DFT results

When PbGeAs2O8 (C2/m) (keeping the BaGeAs2O8 lattice) is calculated with revTPSS, the calculated energy band gap is 3.2 eV. When Ag3AuIn8 (I4/m) is calculated with r2SCAN meta-GGA, the volume per atom is 22 Å³/atom. We ran AM05 on Ti2TaV3C4 (P-3m1) (under 12 GPa) and found that its total magnetic moment per atom is 0.1 μB per atom. We ran r2SCAN+rVV10 on FeMoS4Cl (P4/nmm) and found that its total magnetic moment per atom is 0.0 μB per atom. We ran revPBE0 on CdZnSe2 (Pmc2_1) and found that its calculated min. direct gap is 2.591 eV. As measured, CdZnSe2 (alloy, F-43m) has a band gap of 2.1 eV (experimental value quoted from Adachi's 2009 compilation). We ran r2SCAN meta-GGA on CaPdP (P6_3/mmc) (-2% biaxial strain parallel to (10-10)) and found that its volume per atom is 19 Å³/atom. We ran r2SCAN meta-GGA on RhCo3Ni2Ga6 (I4/mmm) and found that its DOS near E_F (about ±0.4 eV) is 0.342 states/eV per atom, its electron spin polarization in an energy window around E_F is 10.55 % and its maximum local spin moment is 1.163 μB. We ran r2SCAN+D3(BJ) on bismuth selenide iodide (P2_1/m) and found that its volume per atom is 36 Å³/atom. In the lab, BiSeI (Pnma) shows a volume of 32.34 Å³/atom (293 K, diffraction). We ran r2SCAN+rVV10 on Sn2In2Te5 (P-3m1) and found that its density is 6.422 g/cm^3, its mean nearest-neighbour distance is 3.014 Å, its cell parameter a is 4.351 Å, its c-axis length is 17.43 Å and its ⟨d_NN⟩ (In site, 6-fold coordination) is 3.046 Å. We ran r2SCAN meta-GGA on CaCoRuGe2 (I-4m2) and found that its cell parameter a is 4.094 Å, its c-axis length is 10.21 Å, its density is 6.703 g/cm^3, its mean nearest-neighbour distance is 2.539 Å, its minimum first-shell distance around Ca is 3.193 Å and its longest Ca–neighbour distance in the first coordination sphere is 3.272 Å. When HfFePb2O6 (Fm-3m) is calculated with DFT-LDA, the total magnetic moment per atom is 0.2 μB per atom. We ran DFT (PBEsol) on Sc4RuCo (I422) (under 4 GPa) and found that its bulk modulus B_0 is 113 GPa.